Simulation summary

| compound | space group | system | experiment | theory | remark | result |
|---|---|---|---|---|---|---|
| alpha-N4Si3 | - | - | N4Si3 (amorphous): electron mass = 0.5 m_e (film, approximate value) | GFN1-xTB (tight binding) | - | electron band mass 0.88 m0 |
| bcc Fe | - | under uniaxial strain of +0.75% in the [110] direction | unstrained Fe (Im-3m): volume = 11.78 Å³/atom (diffraction) | DFT-LDA | - | volume per atom 10.4 Å³ per atom |
| SrAu2 | P6/mmm | - | - | DFT (PBE) | - | B_0 52 GPa |
| ScPb2TaO6 | Pmm2 | -2% uniaxial strain along [001] | - | DFT (PBE) | - | d_max from Sc to its first coordination shell 2.192 Å; mean transverse strain ε_trans 0.492 % |
| HgZnSeTe | R3m | +2% uniaxial strain along [11-20] | - | PET-OMAD-S+D3(BJ) (machine-learned potential) | - | volume per atom 27.4 Å³ per atom |
| Te3V2 | R-3, rhombohedral | biaxially strained by +2% in the (0001) plane, cell otherwise fixed | - | DFT-LDA | - | net magnetization 0.80 μ_B/atom |
| GaVS4 | Cmmm | - | - | DFT (PBE) | doubtful | density of states within about 0.2 eV of the Fermi energy 0.377 states/eV per atom |
| NiAs-type CrSb | P63/mmc | - | ordered moment = 2.7 μB (hexagonal, for Cr, neutron diffraction) | DFT (PBE) | - | density of states within about 0.2 eV of the Fermi energy 0.578 states/eV per atom; spin polarisation near the Fermi level 21.62 %; max. atomic spin moment m_s 2.460 Bohr magnetons |
| cubic GeS | Fm-3m, cubic | - | GeS (Pnma): volume = 20.48 Å³/atom (diffraction) | DFT (PBEsol) | - | volume per atom 18.9 Å³ per atom |
| Ba2LaO6Ta | P4/mmm, tetragonal | - | - | LAK | - | E_form -3.19 eV/atom |
| Hf2S6Ti | C2/m, monoclinic | (001)-plane biaxial strain: +2% | - | r2SCAN+D3(BJ) | - | d_max from Hf to its first coordination shell 2.564 Å; (001) out-of-plane strain -0.895 % |
| ordered Sn0.25Si0.75 | P-4m2, tetragonal | - | - | HSE06 hybrid DFT | - | calculated electronic band gap 0.79 eV |
| chalcopyrite AgAlTe2 | - | (001)-plane biaxial strain: +1.6% | - | PBE+SOC | - | electron band mass 0.09 m0 |
| MoN4Zr3 | P-6m2, hexagonal | - | - | PET-OMAD-S (machine-learned potential) | - | volume per atom 11.2 Å³ per atom |
| t-O2Zr | - | - | O2Zr (tetragonal, P42/nmc): smallest direct gap = 5.87 eV (film, nanostructure, 5 nm layers in Al2O3 nanolaminate, Al2O3 absorption subtracted, optical transmission and reflection) | PBE0@PBE | - | calculated direct gap E_g,dir 6.905 eV |
| I3Mg2PSn | P4/mmm, tetragonal | - | - | SevenNet-l3i5 (machine-learned potential) | - | modulus of rigidity (Hill average) 24.95 GPa; Hill-averaged Young's modulus 62.80 GPa; single-crystal elastic constant C11 93.86 GPa; single-crystal elastic constant C12 17.32 GPa; single-crystal elastic constant C13 16.77 GPa; single-crystal elastic constant C33 101.1 GPa |